Calculated properties

ZrTaWN3 (P3m1, No. 156) by PET-OMAD-S (machine-learned potential) → volume 10.7 Å³ per atom
SiGe (Pm, No. 6), -2% uniaxial strain along [001] by Tersoff (force field) → lowest optical phonon at the zone centre (negative if imaginary) 112.8 cm⁻¹
B1 PbTe by DFT (PBEsol) → volume 33.5 Å³ per atom; vs measured: volume 33.73 Å³/atom (diffraction)
CoAu2Cu3 (P2/m, No. 10), +0.5% biaxial strain in the (001) plane by DFT (PBE) → longest distance from Cu to its first shell of neighbours 2.756 Å, strain normal to the (001) plane -0.390 %